How well do first-principles methods describe hexagonal GdH3 (P-3c1)?

Volume
- calculated, r2SCAN meta-GGA: 9.99 Å³/atom
- measured: 10.13 Å³/atom (diffraction)

Lattice constant c
- calculated, DFT (PBEsol): 6.571 Å
- measured: 6.717 Å (diffraction)

Bulk modulus
- calculated, r2SCAN meta-GGA: 78.3 GPa
- measured: 80 GPa (hcp, pressure derivative fixed at 4, X-ray compression)

Density
- calculated, r2SCAN meta-GGA: 6.66 g/cm³
- measured: 6.57 g/cm³

Lattice constant a
- calculated, DFT (PBEsol): 6.352 Å
- measured: 3.73 Å (hexagonal, metal-sublattice pseudo-cell, H/M 2.9-3.0, X-ray diffraction)
- measured: 6.466 Å (diffraction)

Curie-Weiss temperature
- calculated, r2SCAN meta-GGA: -13 K
- measured: -3 K (polycrystal, inverse susceptibility)